compound  space group  case  functional  remark  result  experiment
alpha-quartz GeO2  P3_121  (0001) facet  r2SCAN+rVV10  -  surface energy 1.0 J/m²  -
potassium gold germanide (KAuGe)  P6_3/mmc  -  DFT-PBE  -  density 5.78 g/cm³; cohesive energy 2.73 eV/atom; states at Fermi level 0.74 per eV per atom  -
AcRh intermetallic  Pm-3m  -  DFT-PBE  -  density 10.66 g/cm³; energy above competing phases 145 meV/atom; cohesive energy 5.20 eV/atom; states at Fermi level 0.62 per eV per atom  -
NbPt3  Pmmn  -  DFT-r2SCAN  -  density 18.00 g/cm³; energy above competing phases -77 meV/atom; cohesive energy 6.59 eV/atom; states at Fermi level 0.56 per eV per atom  -
beta-HfNBr  -  (0001) facet  HSE06, with the vacuum from r2SCAN+rVV10  -  ionisation energy by HSE06 6.78 eV; electron affinity by HSE06 at the most stable face 3.96 eV  -
InGa(BO3)2  P312  -  r2SCAN+rVV10  -  electron effective mass 0.37 electron masses  -
Si: silicon with 2 Al and 1 P added, and 4 Si removed, in charge state −2, structure 9933d4  -  -  Ours   (PBEsol)  -  energy from the start 0.31 eV  -
Li2Ce4N4Se3  R3m  -  r2SCAN+rVV10  -  calculated band gap 1.2 eV  -
NaLaSe2  R-3m  -  r2SCAN+rVV10  -  density 4.74 g/cm³; energy above competing phases -46 meV/atom; cohesive energy 4.70 eV/atom  -
CrTiO5  C2/c  (110) surface, no spin  r2SCAN+rVV10  -  surface energy 0.5 J/m²  -
Te–Al in 4 µm of silicon, doped to 6e14 cm⁻³  -  -  PBE plus HSE06's difference at one k-point, with HSE06 band edges  -  first level above the valence edge 0.984 eV; last level's depth under the conduction edge 0.171 eV  -
spinel ZnGa2O4  Fd-3m  -  G0W0 with the Bethe-Salpeter equation (from r2SCAN)  -  energy of the lowest direct exciton by G0W0 and the Bethe-Salpeter equation 5.00 eV; calculated binding energy of the exciton that the optical gap counts 0.23 eV  -
SrCu5 intermetallic  P6/mmm  -  DFT-PBE  -  volume 16 Å³ per atom  volume 16.21 Å³/atom (diffraction)
calcium palladium arsenide (CaPdAs)  Pnma  -  DFT-r2SCAN  -  magnetic moment 0.0 μB per atom  -
La3InI3  Pm-3m  -  r2SCAN+rVV10  -  magnetic moment 0.0 μB per atom  -
Ti3Cd2 intermetallic  P-3m1  -  DFT-r2SCAN  the magnetic order is undecided  largest atomic moment 0.45 μB; magnetisation 0.00 T; size of the spin polarisation at Fermi level 0.0 %; lead of parallel spins over the best other order -4 meV per magnetic atom  -
NaNbN2  I-42d  ion: Na, by: vacancy, directions: 3  r2SCAN (on a learned potential's structures, which DFT didn't relax again where its forces were small, with any size correction from that potential's own relaxations)  -  migration barrier for Na by vacancies in all three directions 0.27 eV  -
dysprosium palladium antimonide (Dy5Pd2Sb)  I4/mcm  -  DFT-r2SCAN  4f moments left out  magnetic moment 0.0 μB per atom  -
sodium thallium yttrium fluoride (NaTl2YF6)  Fm-3m  -  DFT-HSE06  -  calculated least direct gap 5.76 eV  -
cesium thallium chloride (CsTl4Cl5)  P4/m  -  r2SCAN+rVV10  -  density 6.53 g/cm³; energy above competing phases 8 meV/atom; cohesive energy 3.11 eV/atom  -
TlScSe2  P-3m1  -  r2SCAN+rVV10  -  volume 26 Å³ per atom  -
crystal of CuGaSe2 grown at anion share 1, copper share 0.6 and a temperature of 950 °C, with magnesium doping of 10^17 per cm³  -  -  VASP (PBEsol with hybrid band edges)  a lower limit  log10 of the solubility per cm³ 21.50  -
cubic double perovskite Sr2AlNbO6  -  -  r2SCAN+rVV10  -  density 5.54 g/cm³; energy above competing phases -67 meV/atom; cohesive energy 6.52 eV/atom  -
KNb3O6(SeO3)2  R-3m  -  HSE06+D3  -  volume 14 Å³ per atom  -
La2CdSe4  P2/c  -  r2SCAN+rVV10  -  density 5.32 g/cm³; cohesive energy 4.72 eV/atom  La2CdSe4 (Th3P4 type, I-43d): density 6.5 g/cm³
zincblende BeTe  -  -  DFT-HSE06  -  calculated least direct gap 4.47 eV  smallest direct gap 4.1 eV (zinc blende, 300 K, optical reflection)
LaLuSe3  Cmcm  -  r2SCAN+rVV10  -  magnetic moment 0.0 μB per atom  -
K3YSi2O7  P6_3/mmc  -  an estimate of Ce³⁺'s light (PBEsol ΔSCF and a learned potential's force constants, scaled to measurement)  -  estimated energy of Ce³⁺'s 5d-4f emission 3.31 eV  -
equimolar mixed monolayer of CH3, H and SH on +1%-strained Si(111)  -  -  DFT-PBEsol  -  grafting energy -0.0353 eV per site  -
Ba2PrNbO6  R-3  -  DFT-r2SCAN  -  formation energy -3.3 eV per atom  -
MnNiZn intermetallic  I4mm  -  DFT-r2SCAN  -  volume 13 Å³ per atom  -
PtIn intermetallic  P6/mmm  (0001) facet  RPBE  -  adsorption energy of COOH by RPBE -0.14 eV; adsorption energy of HCOO by RPBE -0.69 eV; adsorption energy of COOH less that of HCOO by RPBE 0.55 eV  -